Calculated properties

A Hf atom occupying a Ti lattice site in P-Ti<sub>3</sub>AlC (1 out of 24) was studied in DFT-PBEsol, where its a-axis lattice constant equals 4.155 Å, its mean dopant–neighbour distance over the 2 closest atoms equals 2.156 Å and its relative change in mean atomic volume equals 0.987 %.
A (11-20) film of HfZr (about 8 Å thick) was studied in DFT-PBEsol, where its a-axis lattice constant equals 5.054 Å, its lattice constant b equals 5.494 Å, its mean nearest-neighbour (NN) spacing equals 2.992 Å and its out-of-plane distance between the outermost atoms equals 6.087 Å.
Within DFT (r2SCAN), an In atom occupying a Si lattice site (10-fold site) in TiTaGe<sub>2</sub>Si<sub>2</sub> (C2) (x_In = 12.5%) is found to have an a-axis lattice constant of 4.965 Å, a lattice constant b of 8.549 Å, a lattice constant c of 5.033 Å, a mean dopant–neighbour distance over the 10 closest atoms of 2.833 Å and a relative change in mean atomic volume of 2.716 %.
Within DFT-PBEsol, stannite Cu2ZnGeS4 is found to have an a-axis lattice constant of 5.266 Å, a lattice constant c of 10.56 Å, a density of 4.460 g/cc, a mean nearest-neighbour (NN) spacing of 2.273 Å and an average nearest-neighbor distance around Ge (CN = 4) of 2.268 Å. Experiment gives it a = 5.342 Å (reported as stannite, Cu/Zn disorder likely, X-ray diffraction) and a density of 4.354 g/cm³ (stannite, 300 K, X-ray).
Within DFT-PBEsol, As substituting for S in a sheet of TiSSe (1 in 12) is found to have an a-axis lattice constant of 3.414 Å, an out-of-plane distance between the outermost atoms of 3.177 Å, a mean dopant–neighbour distance over the 3 closest atoms of 2.493 Å and a per-atom area change ΔA/A<sub>0</sub> of -0.020 %.
Within DFT-PBEsol, TiSi<sub>4</sub>C<sub>5</sub> (R3m) is found to have an a-axis lattice constant of 3.113 Å and a lattice constant c of 38.72 Å.
Within DFT-PBE, a Cl atom occupying an O lattice site (next to 2 Ge) in GeSiN<sub>2</sub>O (Cm) (1 out of 6) is found to have an a-axis lattice constant of 5.696 Å, a lattice constant b of 9.444 Å, a lattice constant c of 5.060 Å, a mean dopant–neighbour distance over the 2 closest atoms of 2.337 Å and a relative change in mean atomic volume of 3.055 %.
TaN (P-6m2) was studied in DFT (LDA), where its a-axis lattice constant equals 2.904 Å, its lattice constant c equals 2.848 Å, its density equals 15.57 g/cc, its mean nearest-neighbour (NN) spacing equals 2.200 Å and its minimum atomic pair distance r<sub>min</sub> equals 2.200 Å. Measurements on it find a = 2.936, c = 2.886 Å (WC type). Measurements on TaN (hexagonal, P-62m) find a density of 14.36 g/cm³ (theoretical density).
Cd substituting for Ir in A15 Ti3Ir (Pm-3n) (25% Cd) was studied in DFT (r2SCAN), where its a-axis lattice constant equals 5.049 Å, its mean dopant–neighbour distance over the 12 closest atoms equals 2.895 Å and its relative change in mean atomic volume equals 3.014 %.
Within DFT-PBEsol, CuAl<sub>5</sub> (Cmmm) is found to have an a-axis lattice constant of 3.949 Å, a lattice constant b of 11.77 Å and a lattice constant c of 3.944 Å.
Be substituting for Ga (site 3 of 4) in InGa4As5 (Cm) (1 in 12) was studied in DFT-PBE, where its a-axis lattice constant equals 7.088 Å, its lattice constant b equals 4.093 Å, its lattice constant c equals 16.92 Å, its mean dopant–neighbour distance over the 4 closest atoms equals 2.316 Å and its relative change in mean atomic volume equals -2.781 %.
H<sub>4</sub>Pb<sub>2</sub>CuO<sub>4</sub>Cl<sub>2</sub> (P4mm) was studied in DFT-PBEsol, where its a-axis lattice constant equals 5.826 Å, its lattice constant c equals 5.463 Å, its density equals 5.524 g/cc, its mean nearest-neighbour (NN) spacing equals 1.503 Å and its mean nearest-neighbour distance of Cl equals 2.378 Å. In the lab, it shows a = 5.88, c = 5.5 Å (diffraction) and a density of 5.42 g/cm³ (diaboleite, single crystal, microbalance).
An Al atom occupying a Pd lattice site in L12 ScPd<sub>3</sub> (1 out of 24) was studied in DFT-PBEsol, where its a-axis lattice constant equals 3.943 Å, its mean dopant–neighbour distance over the 12 closest atoms equals 2.779 Å and its relative change in mean atomic volume equals -0.034 %.
Within DFT-PBEsol, a W atom occupying a Hf lattice site in Ti<sub>2</sub>HfCN<sub>2</sub> (P-3m1) (1 out of 4) is found to have an a-axis lattice constant of 3.060 Å, a lattice constant c of 7.480 Å, a mean dopant–neighbour distance over the 6 closest atoms of 2.196 Å and a relative change in mean atomic volume of -1.572 %.
Ti<sub>2</sub>CrN<sub>3</sub> (Immm) was studied in DFT-PBEsol, where its a-axis lattice constant equals 2.954 Å, its lattice constant b equals 4.172 Å and its lattice constant c equals 8.756 Å.
Within DFT-PBE, a Bi atom occupying a Si lattice site in SiC (I-4m2) (+0.5% (001) epitaxial strain, dopant fraction 1/16) is found to have an a-axis lattice constant of 3.112 Å, a lattice constant c of 4.480 Å, a mean dopant–neighbour distance over the 4 closest atoms of 2.168 Å and a relative change in mean atomic volume of 2.268 %.